DFT results

Within GGA-PBE, TaWCrC in P-3m1 (P-3m1 order with 17% unlike pairs) is found to have a heat of formation of 0.02 eV atom⁻¹. B2 HfRu in Pm-3m was studied in MS2, where its heat of formation equals -0.82 eV atom⁻¹. Experiment gives it a formation enthalpy of -184 kJ/mol (by calorimetry).